Crystal; Space group; System; Method; Remark; Result; measured
B2 CuZn; -; -; PBE+D3; -; ΔE_f -0.1 eV/atom; formation enthalpy = -24.1 kJ/mol, or -0.125 eV/atom (ordered)
aragonite (CCaO3); -; -; r2SCAN+D3; -; "cell parameter a 5.657 Å; unit cell dimension b 4.941 Å; c 7.910 Å"; a = 5.743, b = 4.962, c = 7.969 Å (diffraction, on the paper's own axes)
Ga5Gd3O12; Ia-3d; -; BEEF-vdW; -; ΔE_f -2.5 eV/atom; -
GeS3Sn; P2_1/c; -; BLYP; it relaxed far from the starting structure; ΔE_f -0.4 eV/atom; -
H3NaO6Se2; P2_1/c; geometry optimized with r2SCAN; G₀W₀@r2SCAN; -; computed band gap 7.3 eV; optical gap = 4.95 eV (α, single crystal, 293 K, optical absorption edge)
scheelite-type BaO4W; I4_1/a; geometry optimized with r2SCAN; DD-RSH-CAM with spin-orbit coupling; -; computed band gap 8.2 eV; -
ScAlO3 perovskite; Pnma; -; r2SCAN+D3; -; cell volume per atom 9 Å3/atom; volume = 9.30 Å³/atom (diffraction)
B6BrK3O10; R3m; -; r2SCAN+rVV10; -; computed band gap 5.9 eV; -
rock-salt CoO; Fm-3m; -; PBE+D3; "D3 may have made this false; the same as without the splitting, since it is a metal in PBE+D3"; highest zone-centre mode frequency (LO/TO splitting included) 315 cm⁻¹; zone-centre LO phonon = 520 cm⁻¹ (rock-salt, neutron scattering)
La4InSbS9; P41212; -; HSEsol; -; computed band gap 3.1 eV; optical gap = 2.07 eV
LuN; Fm-3m; geometry optimized with r2SCAN; an optimally tuned hybrid with spin-orbit coupling; -; computed band gap 0.6 eV; band gap = 1.55 eV (rock-salt)
Heusler MnRh2Sn; -; -; optB86b-vdW; -; ΔE_f -0.4 eV/atom; -